First-principles data

formula & symmetry & case & expt. & theory & remark & result \\
\hline
WS2 (tungsten disulphide) & No. 194 & +3% equibiaxial strain in (0001) & - & LDA & - & strain energy 28.17 meV atom⁻¹; average in-plane stress (tensile positive) 8.566 GPa \\
Na3Mn2VO8 & No. 164 & - & - & PBE+U & - & lattice parameter a 5.504 Å; lattice parameter c 6.831 Å \\
GaAlPSb & Pmm2 & - & - & PBE & doubtful: the gap is so narrow that the bands may be inverted & electron band mass 0.15 m0 \\
RuFe & No. 166 & - & - & PBE & not the ground state & ΔE_f 0.17 eV per atom \\
GeTeO4 & No. 65 & - & - & PBE & - & theoretical bandgap energy 0.52 eV \\
Pd2CoNi & P-6m2 & - & - & EAM (force field) & without LO-TO splitting & top zone-centre optical mode 255 cm⁻¹ \\
LaNi2Si3 & No. 191 & +0.8% equibiaxial strain in (0001) & - & PBEsol & - & lattice parameter a 5.233 Å; lattice parameter c 3.794 Å; ρ 6.286 g cm⁻³; average nearest-neighbor distance ⟨d_NN⟩ 2.524 Å; d_min(La–first shell) 3.021 Å; maximum first-shell bond length around lanthanum 3.232 Å \\
hexagonal GST147 & No. 164 & - & density 6.503 g/cm³ (trigonal, calculated from lattice parameters), a = 4.21, c = 23.65 Å (hexagonal) & rev-vdW-DF2 & - & ρ 6.353 g cm⁻³; average nearest-neighbor distance ⟨d_NN⟩ 3.032 Å; lattice parameter a 4.303 Å; lattice parameter c 23.68 Å; mean distance d_avg of the 6 nearest atoms from the Sb site 3.106 Å \\
Ru2FeNi & No. 12 & - & - & PBE & doubtful: it includes the strain energy of another functional's geometry & ΔE_f 0.15 eV per atom \\
MgGeO3 (magnesium metagermanate) & No. 8 & [010]–[100] shear strain: +1.5% & unstrained MgGeO3 (Pbca): optical gap 5.68 eV (polycrystal, 295 K, diffuse reflectance) & PBE & doubtful: the gap is so narrow that the bands may be crossed or inverted & theoretical bandgap energy 0.11 eV \\
Pt2Cu3Al3 & P-6m2 & - & - & PBEsol & - & DOS near E_F (about ±0.2 eV) 0.439 states/eV per atom \\
Al2SeS & P3m1 & -0.8% biaxial strain in the (0001) plane & - & LDA & - & V/N 22.0 Å^3/atom \\
Al4B4Sb5As3 & No. 156 & - & - & PBE+D3 & doubtful: it includes the strain energy of another functional's geometry & ΔE_f 0.16 eV per atom \\
CdV2O6 & Fm-3m & at 15 GPa & - & PBE & doubtful: the gap is so narrow that the bands may be crossed or inverted & theoretical bandgap energy 0.07 eV \\
SiGe & P63/mmc & - & - & PW91 & - & DOS near E_F (about ±0.2 eV) 0.371 states/eV per atom \\
GaB2AsSb2 & No. 44 & - & - & PBEsol & - & theoretical direct band gap 1.108 eV \\
Cs2TaNbO6 & No. 25 & - & - & SevenNet-l3i5 (machine-learned potential) & - & ΔE_f -2.48 eV per atom \\
Sr2HfZrO6 & No. 123 & - & - & PBE & - & V/N 14.4 Å^3/atom \\
Zn2GeSiN4 & No. 7 & -1% [001] uniaxial strain & - & PBE & - & theoretical bandgap energy 2.71 eV \\
cubic germanium monoselenide & - & (001) biaxial strain, ε_∥ = +3%, ε_⊥ = 0 & - & AM05 & - & strain energy 20.27 meV atom⁻¹; average in-plane stress (tensile positive) 4.662 GPa \\
ScGaN2 & No. 123 & - & - & PBEsol & - & ρ 5.682 g cm⁻³; average nearest-neighbor distance ⟨d_NN⟩ 2.179 Å \\
In2GaP2As & No. 44 & -0.75% equibiaxial strain in (001) & - & PET-MAD-S 1.6+D3(BJ) (machine-learned potential) & - & V/N 24.2 Å^3/atom \\
AlGa3O6 & Cm & - & - & PBEsol & - & V/N 10.3 Å^3/atom \\
CdZn3Te4 & No. 215 & - & - & r2SCAN+D3(BJ) & - & modulus of rigidity (Hill average) 21.43 GPa; VRH-averaged elastic modulus E 56.16 GPa; elastic stiffness constant C11 67.65 GPa; elastic stiffness constant C12 40.26 GPa; elastic stiffness constant C44 28.93 GPa \\
La2Ag17 & No. 166 & - & - & PET-OMat-S (machine-learned potential) & - & ΔE_f -0.11 eV per atom \\
Sc2InGaO6 & R32 & R32 order with 100% unlike pairs & - & optB88-vdW & doubtful: it includes the strain energy of another functional's geometry & E − E(R3 ordering) 24.60 meV atom⁻¹ \\
TiTaAl6 & No. 65 & - & - & PW91 & doubtful: it includes the strain energy of another functional's geometry & ΔE_f -0.36 eV per atom \\
AgCuS (copper silver sulfide) & No. 63 & pressure: 10 GPa & AgCuS (stromeyerite, Cmcm) at ambient pressure: density 6.194 g/cm³ (X-ray density) & PBEsol & - & ρ 7.970 g cm⁻³; average nearest-neighbor distance ⟨d_NN⟩ 2.411 Å; d_min(Cu–first shell) 2.243 Å; maximum first-shell bond length around copper 2.247 Å; relative volume change -19.55 % \\
In7GaN8 & No. 156 & - & - & PET-OMAD-S (machine-learned potential) & - & V/N 15.0 Å^3/atom \\
TlGaSSe & - & free-standing 2D crystal & - & LDA & - & theoretical bandgap energy 0.34 eV \\
Sr2ZrSnO6 & No. 87 & +2.25% equibiaxial strain in (001) & - & rSCAN & - & theoretical direct band gap 4.506 eV \\
BaPtSi3 & No. 107 & -0.5% [001] uniaxial strain & - & PBEsol & - & V/N 19.1 Å^3/atom \\